Relaxed structures from a DFT study of interstitial C in GaN (P63mc)

They can include metastable forms and reference structures, such as a clean host or a free molecule. Learned potentials proposed many of the starting structures, and made any amorphous part.

A periodic cell (CGa36N36, charge +2), relaxed in r2SCAN with forces of up to 0.35 eV/Å left:
73
Lattice="9.5516 0 0 4.7758 8.2719 0 0 0 10.3689" pbc="T T T"
Ga 4.782 4.594 0.007
C 9.861 1.679 1.596
N 3.192 1.845 1.931
N 6.315 1.846 1.946
N 7.919 4.633 1.943
N 6.359 7.326 1.927
N 4.759 4.598 1.957
N 11.135 4.591 1.953
N 9.549 7.35 1.955
N 12.733 7.359 1.954
N 9.059 2.127 2.341
Ga 4.759 0.914 2.591
Ga 3.181 3.68 2.605
Ga 6.343 3.684 2.604
Ga 4.763 6.422 2.605
Ga 7.954 6.448 2.592
Ga 11.147 6.431 2.588
Ga 1.86 0.754 2.691
Ga 7.622 0.762 2.77
Ga 9.517 4.05 2.768
N 4.777 0.919 4.536
N 3.187 3.68 4.542
N 6.372 3.677 4.546
N 4.777 6.431 4.543
N 7.964 6.438 4.536
N 11.148 6.435 4.538
N 1.598 0.917 4.559
N 7.933 0.897 4.629
N 9.558 3.717 4.627
Ga 9.546 1.845 5.186
Ga 3.211 1.86 5.197
Ga 6.336 1.862 5.227
Ga 4.78 4.594 5.196
Ga 7.925 4.617 5.227
Ga 11.184 4.617 5.226
Ga 6.364 7.322 5.197
Ga 12.742 7.312 5.227
Ga 9.558 7.354 5.194
N 3.212 1.843 7.122
N 9.562 1.829 7.15
N 4.78 4.587 7.143
N 6.374 7.316 7.121
N 9.56 7.346 7.14
N 6.36 1.844 7.155
N 7.947 4.596 7.153
N 11.165 4.601 7.154
N 12.741 7.326 7.155
Ga 1.649 0.88 7.676
Ga 7.933 0.893 7.722
Ga 9.557 3.71 7.718
Ga 4.783 0.908 7.785
Ga 3.197 3.672 7.787
Ga 6.362 3.676 7.8
Ga 4.782 6.417 7.786
Ga 7.972 6.431 7.783
Ga 11.145 6.431 7.802
N 1.684 0.866 9.615
N 4.805 0.913 9.734
N 7.969 0.909 9.699
N 3.191 3.672 9.74
N 6.377 3.676 9.748
N 9.568 3.689 9.694
N 4.785 6.431 9.738
N 7.984 6.421 9.73
N 11.156 6.434 9.751
Ga 9.625 1.806 9.894
Ga 3.211 1.832 10.33
Ga 6.387 7.334 10.327
Ga 6.385 1.841 10.356
Ga 7.968 4.589 10.351
Ga 11.155 4.594 10.356
Ga 9.562 7.352 10.366
Ga 12.75 7.352 10.356

A periodic cell (CGa36N36, charge -1, atomic moments summing to 0.7 μB), relaxed in r2SCAN with forces of up to 0.61 eV/Å left:
73
Lattice="9.5516 0 0 4.7758 8.2719 0 0 0 10.3689" pbc="T T T"
Ga 4.804 4.602 0.011
C 9.944 1.882 1.791
N 6.31 1.829 1.9
N 3.337 1.859 1.888
N 7.991 4.593 1.909
N 11.197 4.611 1.921
N 6.422 7.324 1.921
N 9.578 7.329 1.947
N 12.741 7.342 1.934
N 4.821 4.613 1.956
Ga 1.815 0.891 2.555
Ga 4.789 0.898 2.579
Ga 6.417 3.645 2.57
Ga 3.225 3.668 2.561
Ga 9.587 3.785 2.64
Ga 7.98 6.407 2.573
Ga 11.171 6.403 2.578
Ga 4.806 6.462 2.577
Ga 7.641 0.773 2.765
N 9.061 1.883 2.844
N 1.66 0.891 4.506
N 4.762 0.905 4.53
N 3.213 3.673 4.52
N 6.395 3.653 4.529
N 4.785 6.434 4.533
N 7.966 6.425 4.523
N 11.156 6.41 4.529
N 9.595 3.78 4.596
N 7.788 0.793 4.713
Ga 9.499 1.811 4.879
Ga 3.187 1.837 5.169
Ga 6.31 1.837 5.24
Ga 4.807 4.59 5.152
Ga 7.972 4.599 5.184
Ga 11.188 4.598 5.198
Ga 9.565 7.336 5.158
Ga 12.729 7.276 5.248
Ga 6.383 7.355 5.158
N 9.553 1.821 6.993
N 3.203 1.84 7.111
N 4.796 4.59 7.113
N 7.956 4.591 7.125
N 11.181 4.593 7.135
N 6.381 7.333 7.105
N 9.568 7.336 7.113
N 6.347 1.846 7.169
N 12.749 7.306 7.178
Ga 1.583 0.922 7.687
Ga 7.98 0.917 7.696
Ga 9.568 3.643 7.68
Ga 4.771 0.899 7.766
Ga 3.211 3.671 7.765
Ga 6.376 3.677 7.782
Ga 4.801 6.419 7.779
Ga 7.972 6.427 7.758
Ga 11.148 6.417 7.794
N 1.641 0.913 9.627
N 9.577 3.698 9.622
N 4.796 0.897 9.7
N 7.97 0.919 9.658
N 3.22 3.683 9.712
N 6.386 3.677 9.728
N 4.801 6.436 9.728
N 7.982 6.432 9.706
N 11.162 6.433 9.734
Ga 3.209 1.834 10.323
Ga 6.388 1.822 10.329
Ga 9.582 1.844 10.277
Ga 8.001 4.585 10.327
Ga 11.156 4.577 10.336
Ga 6.395 7.375 10.337
Ga 12.759 7.376 10.345
Ga 9.568 7.346 10.361
